DFT results

PET-OMAD-S (machine-learned potential) gives orthorhombic AuAg<sub>2</sub>Pt<sub>3</sub>Mg<sub>6</sub>Ba<sub>3</sub> (Fmm2) a mean atomic volume of 23.7 Å3/atom.
PET-OMat-S (machine-learned potential) predicts that YB6 (Pm-3m) (-1% biaxial strain in the (110) plane) has a total energy per atom referenced to zero strain of 1.662 meV per atom and an average in-plane normal stress (+ tensile, − compressive) of -2.756 GPa.
LDA predicts that triclinic ZrICl (P-1) (remark: doubtful: it includes the strain energy of another functional's geometry) has a ΔE relative to the C2/m configuration of 0.171 meV per atom.
r2SCAN predicts that Al4PAsBiSb (Pm) has an orientationally averaged effective hole mass (harmonic average) of 0.188 m0.
r2SCAN+rVV10 predicts that trigonal RuGe<sub>4</sub> (ruthenium germanide) (P3<sub>1</sub>21) has a DOS within ~0.4 eV of E<sub>F</sub> of 0.394 states/eV per atom.
MACE-MPA-0 (machine-learned potential) gives tetragonal LiZn<sub>2</sub>ScO<sub>4</sub> (lithium zinc scandium oxide) (I-42m) a bulk modulus B of 101 GPa.
LDA predicts that rhombohedral Pb<sub>2</sub>GeI<sub>6</sub> (R-3m) has a m<sub>e</sub>* of 0.37 m0.
PET-OMat-S (machine-learned potential) predicts that monoclinic Co<sub>2</sub>Fe<sub>4</sub>Ni<sub>3</sub> intermetallic (C2/m) has a Voigt–Reuss–Hill shear modulus of 62.62 GPa, an E<sub>Hill</sub> of 161.3 GPa, a Poisson's ratio (Hill) of 0.287, an isotropic aggregate V<sub>P</sub> of 4.960 km s⁻¹, an aggregate shear-wave velocity V<sub>S</sub> of 2.708 km s⁻¹ and a Debye temperature from elastic wave velocities of 402.2 K.
r2SCAN+D3(BJ) predicts that tetragonal SO<sub>2</sub> (P4<sub>2</sub>/mbc) has an optical absorption threshold at 10 per micron of 5.108 eV, a 589 nm reflectivity of 9.592 %, a refractive index at a wavelength of 589 nm of 1.897, an extinction coefficient k at 589 nm of 0.000, a refractive index at a wavelength of 193 nm of 2.194 and an extinction coefficient k at 193 nm of 0.936. In experiments on SO2 (Aea2), the refractive index is 1.48 (film, at 670 nm, 85 K, two-angle laser interferometry).
HSE06+D3(BJ) gives Na2La2SbCl5 (I4/mmm) (at 0.5 GPa) a calculated E<sub>g</sub>^dir of 0.397 eV.
SevenNet-l3i5 (machine-learned potential) gives tetragonal VHf<sub>4</sub>C<sub>2</sub>N<sub>3</sub> (I4mm) (remark: without LO-TO splitting) a highest Γ-point phonon frequency of 757 cm-1.
HSE06 gives triclinic MnZnF<sub>4</sub> (manganese zinc fluoride) (P-1) (remark: not the ground state) a mean atomic volume of 12.3 Å3/atom.